According to DFT-r2SCAN, ZrAuAl (F-43m) has a magnetic moment per atom of 0.0 Bohr magnetons per atom.

According to DFT-PBEsol, GeIn5Y2 (Pmmm) has a superconducting coherence length in the clean limit of 5993 nm, a λ × mean-squared phonon energy of 68 meV², a London penetration depth λL in the clean limit of 43 nm and an electron-phonon-coupling-weighted log-average phonon energy of 11.2 meV.

At the r²SCAN, from the Fermi surface level, KMnTe2 (I-4m2) shows an average plasma frequency ωp of 2.39 eV.

According to r²SCAN+rVV10, MgHg2MnTe4 (I-42m) has an E_f of -0.5 eV atom⁻¹.

According to G0W0 from HSE06, sodium tetrathiovanadate (I-43m) (start: HSE06) has a minimum direct G0W0 band gap (HSE06 starting point) of 2.42 eV and an Eg^dir − Eg (HSE06+G0W0) of 0.00 eV. Experimentally, Na3VS4 (P-421c) has an optical gap of 2.1 eV (roughly, at an unstated temperature, by diffuse reflectance, on a powder).

According to PET-MAD, harmonic, on a structure that the potential relaxed and DFT didn't, Cu2Pd3Y (P6/mmm) (element: Y) has a lowest zone-center optical phonon frequency (MLIP, imaginary shown as negative) of -52 1/cm, an ω_max(Γ) (MLIP, no LO-TO splitting) of 283 1/cm, a minimum phonon frequency over cell-doubling q-points with a machine-learned interatomic potential (negative values denote imaginary frequencies) of -62 1/cm, a wavenumber of the largest imaginary mode from a machine-learned force field (written as negative, 0 if absent) of -62 1/cm and a maximum phonon frequency (machine-learning potential) of 308 1/cm.

According to DFT-r2SCAN, Ga3Na (I-4m2) has a magnetic moment per atom of 0.0 Bohr magnetons per atom.

According to DFT-r2SCAN, AlBa2Si3 (P-6m2) has a magnetic moment per atom of 0.0 Bohr magnetons per atom.

At the DFT-r2SCAN level, B6Ru3Tc (P3m1) shows an E_f of -0.4 eV atom⁻¹.

At the DFT-r2SCAN level, BaO3P (P321) shows a cell volume per atom of 17 Å3/atom.

According to DFT-HSE06, NbO6Ra2Tl (Fm-3m) has an E_f of -2.3 eV atom⁻¹.

At the DFT-HSE06 level, BiIO2Sr (Cmcm) shows a magnetic moment per atom of 0.0 Bohr magnetons per atom.